Benchmark for C6H4N2S4 (P21/c)

Volume
- calculated, r²SCAN+rVV10: 13.36 Å³/atom
- calculated, rVV10: 12.9 Å³/atom
- experiment: 14.06 Å³/atom (291 K, diffraction)